DFT results

- HgMg2SeTe2(100) surface (space group Imm2, no. 44), d_slab = 9.0 Å: HSE06@PBE theoretical smallest direct gap 2.242 eV
- Cu2InAlO4 (space group P-3m1), (10-10) surface, 8.0 Å film: GGA-PBEsol theoretical smallest direct gap 0.966 eV
- hydrophilite (calcium dichloride), (010) face, d_slab = 19.2 Å: GGA-PBE theoretical smallest direct gap 5.356 eV [observed: bulk CaCl2 (Pnnm): band gap = 10.5 eV (single crystal, XPS and quantum yield)]
- wurtzite indium monoantimonide(10-10) surface, d_slab = 15.9 Å: GGA-PBEsol theoretical smallest direct gap 0.381 eV [observed: bulk InSb (F-43m): band gap = 0.16 eV]
- Cs2TiCl3Br3 (space group R3m): r2SCAN+rVV10 theoretical smallest direct gap 1.965 eV
- rutile hafnium dioxide(001) surface (space group P4_2/mnm, no. 136), d_slab = 8.1 Å: GGA-PBE theoretical smallest direct gap 3.229 eV [observed: bulk HfO2 (phase not stated): smallest direct gap = 5.9 eV]
- ZrSiC2 (space group R3m, no. 160): HSE06@PBE theoretical smallest direct gap 1.835 eV
- beta-gallium monosulfide, two-dimensional structure, 1-layer slab: PBE0@PBE theoretical smallest direct gap 4.474 eV [observed: bulk GaS (hexagonal, P63/mmc): smallest direct gap = 3.05 eV]
- rock-salt SrO (space group Fm-3m), (110) surface, 7.2 Å film: HSE06@PBE theoretical smallest direct gap 3.259 eV [observed: SrO (Fm-3m): smallest direct gap = 5.79 eV (at X, at an unstated temperature, by optical measurements, on a single crystal)]
- Ga2TeSe (space group P6_3mc, no. 186), two-dimensional structure, 2-layer-thick film: HSE06@PBE theoretical smallest direct gap 1.653 eV [observed: GaTe0.5Se0.5 (alloy, monoclinic, C2/m): band gap = 1.8 eV (nanostructure, photoluminescence)]
- rock-salt lead monoselenide(001) surface, d_slab = 18.3 Å: WC theoretical smallest direct gap 0.663 eV [observed: bulk PbSe (rocksalt, Fm-3m): smallest direct gap = 0.29 eV (300 K, direct)]
- SnO (space group Pmn21), sheet, 1 layer: HSE06@PBE theoretical smallest direct gap 3.651 eV [observed: bulk SnO (P4/nmm): smallest direct gap = 2.5 eV]